Simulation summary

Crystal & Space group & System & Theory & Result & expt. \\
\hline
perovskite KMgF3 & - & - & DFT-r2SCAN & Poisson's ratio from the Hill-averaged bulk and shear moduli 0.231; speed of sound (longitudinal, polycrystalline) 6.893 km/s; speed of sound (shear waves, polycrystal) 4.078 km/s; elastic-constant Debye temperature TD 579.2 K & Poisson's ratio 0.233 (cubic perovskite, 293 K, Hill average of single-crystal elastic constants, ultrasonic pulse), longitudinal speed of sound 6.669 km/s (cubic perovskite, 293 K, Hill average of single-crystal elastic constants, ultrasonic pulse), transverse speed of sound 3.87 km/s (perovskite structure, polycrystal), Debye temperature 556.5 K (perovskite, single crystal, 293 K, from elastic constants, from Hill average velocities, ultrasonic pulse) \\
Si7Ge & P-43m & - & DFT-r2SCAN & Poisson's ratio from the Hill-averaged bulk and shear moduli 0.210; empirical-model Hv 10.25 GPa; speed of sound (longitudinal, polycrystalline) 8.214 km/s; speed of sound (shear waves, polycrystal) 4.979 km/s; elastic-constant Debye temperature TD 599.5 K & - \\
cubic Laves phase CaIr2 & - & - & DFT-PBE & Poisson's ratio from the Hill-averaged bulk and shear moduli 0.334; speed of sound (longitudinal, polycrystalline) 4.404 km/s; speed of sound (shear waves, polycrystal) 2.201 km/s; elastic-constant Debye temperature TD 279.7 K & - \\
B3 ZnO & - & - & DFT-PBE & Poisson's ratio from the Hill-averaged bulk and shear moduli 0.359; speed of sound (longitudinal, polycrystalline) 5.799 km/s; speed of sound (shear waves, polycrystal) 2.721 km/s; elastic-constant Debye temperature TD 394.8 K & ZnO (P63mc): Poisson's ratio 0.34, transverse speed of sound 2945 m/s (single crystal, thickness shear mode), Debye temperature 416 K; ZnO (zincite, P63mc): longitudinal speed of sound 6.4 km/s \\
body-centered cubic Li & - & starting from a body-centered cubic lattice & DFT-PBEsol & Poisson's ratio from the Hill-averaged bulk and shear moduli 0.360 & Poisson's ratio 0.36 (bcc) \\
diamond cubic Si & Fd-3m & - & DFT-PBE & Poisson's ratio from the Hill-averaged bulk and shear moduli 0.217; empirical-model Hv 9.351 GPa; speed of sound (longitudinal, polycrystalline) 8.725 km/s; speed of sound (shear waves, polycrystal) 5.244 km/s; elastic-constant Debye temperature TD 628.8 K & Poisson's ratio 0.23 (polycrystal), Knoop hardness 1150 kgf/mm² (diamond, 300 K), longitudinal speed of sound 9 km/s (293 K), transverse speed of sound 5420 m/s, or 5.42 km/s (average value), Debye temperature 647 K \\
Na2NiF6 & Fm-3m & - & DFT-PBEsol & Poisson's ratio from the Hill-averaged bulk and shear moduli 0.289; speed of sound (longitudinal, polycrystalline) 4.116 km/s; speed of sound (shear waves, polycrystal) 2.241 km/s; elastic-constant Debye temperature TD 327.3 K & - \\
RbAu & Pm-3m & constrained to the CsAu lattice & r²SCAN+rVV10 & Poisson's ratio from the Hill-averaged bulk and shear moduli 0.195; speed of sound (longitudinal, polycrystalline) 1.758 km/s; speed of sound (shear waves, polycrystal) 1.082 km/s; elastic-constant Debye temperature TD 106.5 K & - \\
Cs3P & Fm-3m & 2 GPa & PBE+D3(BJ) & Poisson's ratio from the Hill-averaged bulk and shear moduli 0.365 & - \\
LiCo2Sn & Fm-3m & - & DFT-PBEsol & Poisson's ratio from the Hill-averaged bulk and shear moduli 0.283; speed of sound (longitudinal, polycrystalline) 5.445 km/s; speed of sound (shear waves, polycrystal) 2.997 km/s; elastic-constant Debye temperature TD 428.2 K & - \\
Cs2LiGaCl6 & Fm-3m & - & DFT-PBEsol & Poisson's ratio from the Hill-averaged bulk and shear moduli 0.275; speed of sound (longitudinal, polycrystalline) 3.456 km/s; speed of sound (shear waves, polycrystal) 1.926 km/s; elastic-constant Debye temperature TD 217.8 K & - \\
MgO & F-43m & - & DFT-PBE & Poisson's ratio from the Hill-averaged bulk and shear moduli 0.320; speed of sound (longitudinal, polycrystalline) 8.088 km/s; speed of sound (shear waves, polycrystal) 4.162 km/s; elastic-constant Debye temperature TD 601.4 K & MgO (Fm-3m): transverse speed of sound 5.9974 km/s, Debye temperature 946 K (calorimetric, low-temperature limit); MgO (phase not stated): Poisson's ratio 0.18 (zero pressure); MgO (rock salt, Fm-3m): longitudinal speed of sound 9.699 km/s (298 K, Hill average from single-crystal constants, ultrasonic pulse) \\
TlCl & Fm-3m & - & PBEsol+SOC & Poisson's ratio from the Hill-averaged bulk and shear moduli 0.356; speed of sound (longitudinal, polycrystalline) 2.312 km/s; speed of sound (shear waves, polycrystal) 1.093 km/s; elastic-constant Debye temperature TD 115.9 K & TlCl (CsCl type, Pm-3m): transverse speed of sound 1.147 km/s (300 K, Hill average from single-crystal constants, ultrasonic pulse); TlCl (Pm-3m): Poisson's ratio 0.33, longitudinal speed of sound 2.26 km/s (298 K); TlCl (cubic, Pm-3m): Debye temperature 126 K (single crystal) \\
As & Pm-3m & - & DFT-PBE & Poisson's ratio from the Hill-averaged bulk and shear moduli 0.297; speed of sound (longitudinal, polycrystalline) 4.611 km/s; speed of sound (shear waves, polycrystal) 2.476 km/s; elastic-constant Debye temperature TD 301.0 K & As (rhombohedral, R-3m): Debye temperature 285 K (mean value) \\
S & Pm-3m & - & PBE+D3(BJ) & Poisson's ratio from the Hill-averaged bulk and shear moduli 0.403; speed of sound (longitudinal, polycrystalline) 6.063 km/s; speed of sound (shear waves, polycrystal) 2.449 km/s; elastic-constant Debye temperature TD 324.6 K & S (Fddd): Debye temperature 180 K (calorimetric, from specific heat between 1/2 and 3/4 of the Debye temperature); S (amorphous, glassy): Poisson's ratio 0.379 (273 K) \\
PtSTe & F-43m & - & DFT-r2SCAN & Poisson's ratio from the Hill-averaged bulk and shear moduli 0.287; speed of sound (longitudinal, polycrystalline) 3.288 km/s; speed of sound (shear waves, polycrystal) 1.797 km/s; elastic-constant Debye temperature TD 203.6 K & - \\
Ba2PdWO6 & Fm-3m & - & DFT-PBEsol & Poisson's ratio from the Hill-averaged bulk and shear moduli 0.445 & - \\
Mg3GaC & Pm-3m & - & RPBE & Poisson's ratio from the Hill-averaged bulk and shear moduli 0.233; speed of sound (longitudinal, polycrystalline) 6.195 km/s; speed of sound (shear waves, polycrystal) 3.654 km/s; elastic-constant Debye temperature TD 462.4 K & - \\
cubic GaSb & - & - & LAK & Poisson's ratio from the Hill-averaged bulk and shear moduli 0.211; empirical-model Hv 5.754 GPa; speed of sound (longitudinal, polycrystalline) 4.474 km/s; speed of sound (shear waves, polycrystal) 2.709 km/s; elastic-constant Debye temperature TD 284.9 K & Poisson's ratio 0.248 (isotropic average of measured elastic constants), Knoop hardness 448 kgf/mm² (zincblende, 300 K), longitudinal speed of sound 4.3 km/s, transverse speed of sound 2.52 km/s, Debye temperature 267 K \\
Cr3InN & Pm-3m & - & DFT (LDA) & Poisson's ratio from the Hill-averaged bulk and shear moduli 0.285; speed of sound (longitudinal, polycrystalline) 7.269 km/s; speed of sound (shear waves, polycrystal) 3.985 km/s; elastic-constant Debye temperature TD 588.8 K & - \\
CsRbSnCl6 & F-43m & - & DFT-PBE & Poisson's ratio from the Hill-averaged bulk and shear moduli 0.282; speed of sound (longitudinal, polycrystalline) 2.252 km/s; speed of sound (shear waves, polycrystal) 1.241 km/s; elastic-constant Debye temperature TD 128.6 K & - \\
rock-salt ScN & Fm-3m & - & DFT-PBEsol & Poisson's ratio from the Hill-averaged bulk and shear moduli 0.190; speed of sound (longitudinal, polycrystalline) 9.978 km/s; speed of sound (shear waves, polycrystal) 6.174 km/s; elastic-constant Debye temperature TD 907.9 K & Debye temperature 721 K \\
InF3 & Pm-3m & constrained to the ScF3 lattice & DFT-PBE & Poisson's ratio from the Hill-averaged bulk and shear moduli 0.370 & - \\
diamond (C) & - & - & rev-vdW-DF2 & Poisson's ratio from the Hill-averaged bulk and shear moduli 0.074; empirical-model Hv 78.05 GPa; speed of sound (longitudinal, polycrystalline) 17.89 km/s; speed of sound (shear waves, polycrystal) 12.13 km/s; elastic-constant Debye temperature TD 2208 K & Poisson's ratio 0.07 (diamond, indenter), Knoop hardness 78.45 GPa (diamond, natural), longitudinal speed of sound 18.108 km/s (cubic, 298 K, quasi-isotropic), transverse speed of sound 12.8 km/s (diamond), Debye temperature 2230 K (diamond, low-temperature value) \\
rock-salt HfN & Fm-3m & - & DFT-PBE & Poisson's ratio from the Hill-averaged bulk and shear moduli 0.260; speed of sound (longitudinal, polycrystalline) 5.884 km/s; speed of sound (shear waves, polycrystal) 3.351 km/s; elastic-constant Debye temperature TD 488.1 K & Poisson's ratio 0.28 (sound velocity), Debye temperature 291 K (NaCl type, 298 K, diffraction, X-ray Debye-Waller factors) \\
YAlO3 & Pm-3m & on the lattice of LaAlO3 & DFT-r2SCAN & Poisson's ratio from the Hill-averaged bulk and shear moduli 0.191; speed of sound (longitudinal, polycrystalline) 7.918 km/s; speed of sound (shear waves, polycrystal) 4.892 km/s; elastic-constant Debye temperature TD 725.3 K & unstrained YAlO3 (perovskite structure, Pnma): longitudinal speed of sound 8.12 km/s (polycrystal), transverse speed of sound 4.57 km/s (polycrystal) \\
tausonite (SrTiO3) & - & - & DFT-PBE & Poisson's ratio from the Hill-averaged bulk and shear moduli 0.236; speed of sound (longitudinal, polycrystalline) 7.950 km/s; speed of sound (shear waves, polycrystal) 4.674 km/s; elastic-constant Debye temperature TD 669.1 K & Poisson's ratio 0.226 (perovskite, cubic, 298 K, Hill average of single-crystal constants, ultrasonic pulse), longitudinal speed of sound 8.029 km/s (perovskite, cubic, 298 K, Hill average of single-crystal constants, ultrasonic pulse), transverse speed of sound 4.778 km/s (perovskite, cubic, 298 K, Hill average of single-crystal constants, ultrasonic pulse), Debye temperature 689.6 K (perovskite, 298 K, from elastic constants, from room-temperature elastic constants) \\
cubic SrZrO3 & Pm-3m & - & DFT-PBE & Poisson's ratio from the Hill-averaged bulk and shear moduli 0.255; speed of sound (longitudinal, polycrystalline) 7.261 km/s; speed of sound (shear waves, polycrystal) 4.165 km/s; elastic-constant Debye temperature TD 564.1 K & SrZrO3 (Pnma): Poisson's ratio 0.25 \\
B2 AlRh & - & - & optB88-vdW & Poisson's ratio from the Hill-averaged bulk and shear moduli 0.308; speed of sound (longitudinal, polycrystalline) 6.255 km/s; speed of sound (shear waves, polycrystal) 3.294 km/s; elastic-constant Debye temperature TD 460.4 K & - \\
TiO2 & Fm-3m & constrained to the ZrO2 lattice & DFT-PBEsol & Poisson's ratio from the Hill-averaged bulk and shear moduli 0.313 & unstrained TiO2 (phase not stated): Poisson's ratio 0.28 (polycrystal, 298 K) \\
rock salt BN & - & - & DFT (LDA) & Poisson's ratio from the Hill-averaged bulk and shear moduli 0.159 & BN (cubic, F-43m): Poisson's ratio 0.121 (298 K, isotropic aggregate average from single-crystal elastic constants) \\
zinc blende AlSb & - & constrained to the GaSb lattice & DFT-r2SCAN & Poisson's ratio from the Hill-averaged bulk and shear moduli 0.276; speed of sound (longitudinal, polycrystalline) 4.967 km/s; speed of sound (shear waves, polycrystal) 2.761 km/s; elastic-constant Debye temperature TD 298.5 K & unstrained AlSb (F-43m): Poisson's ratio 0.268 (isotropic average of measured elastic constants), longitudinal speed of sound 4.91 km/s, transverse speed of sound 2.84 km/s, Debye temperature 292 K (referred to 0 K) \\